Computed values

compound	symmetry	functional	remark	top zone-centre optical mode [cm-1]	observed
Mg5ZnGa6	Immm	PBEsol	without LO-TO splitting	265	-
WRu5Al4	P4/mmm	MACE-MPA-0 (machine-learned potential)	without LO-TO splitting	327	-
SrPdAuSn2	P4/nmm	PBEsol	without LO-TO splitting	190	-
AgTeSe4	P2/c	PET-OMAD-S (machine-learned potential)	doubtful: it relaxed to a cell whose proportions differ from the given one's by over 8%; without LO-TO splitting	235	-
CaIr2Sn2	P4/nmm	PET-MAD-S 1.6 (machine-learned potential)	without LO-TO splitting	220	-
Ag2GeTe3	Cmc21	PBEsol	without LO-TO splitting	228	-
FeCoPt	I4mm	MACE-MPA-0 (machine-learned potential)	without LO-TO splitting	210	-
Au3InAl	P21/m	PET-MAD-S 1.6 (machine-learned potential)	without LO-TO splitting	282	-
FeAl6Si2	P-62m	MACE-MPA-0 (machine-learned potential)	without LO-TO splitting	331	-
BaSrRhGe	R3m	PET-MAD-S 1.6 (machine-learned potential)	without LO-TO splitting	201	-
Ti4GeC2Bi	P-6m2	PBEsol	without LO-TO splitting	626	-
iron indium sulfide	I-42m	PET-OMat-S (machine-learned potential)	without LO-TO splitting	312	FeIn2S4 (alloy, Fd-3m): highest zone-centre phonon = 370 cm⁻¹ (Raman scattering)
HfFe4Ge6	I-42m	PBEsol	without LO-TO splitting	391	-
Ta5Nb6Pd	Immm	MACE-MPA-0 (machine-learned potential)	without LO-TO splitting	189	-
silver metaborate	I-42d	PBEsol	without LO-TO splitting	943	-
BaCdOS	P63mc	PBEsol	without LO-TO splitting	513	-
CuV2F12	P-1	PET-OMat-S+D3(BJ) (machine-learned potential)	without LO-TO splitting	769	-
ZrTa2	P63/mmc	EAM (force field)	without LO-TO splitting	204	-
Hf3RhAu2Al3	P-62m	PBEsol	without LO-TO splitting	367	-
TiVO4	Pmma	SevenNet-0 (machine-learned potential)	without LO-TO splitting	571	-
IrCo2Ga	F-43m	PBEsol	without LO-TO splitting	234	-
LaZnPS	R-3m	MACE-MPA-0 (machine-learned potential)	without LO-TO splitting	296	-
CoPt3Cu2	Pmm2	PBEsol	without LO-TO splitting	251	-
HgZn3STe3	P3m1	Stillinger-Weber (force field)	without LO-TO splitting	398	-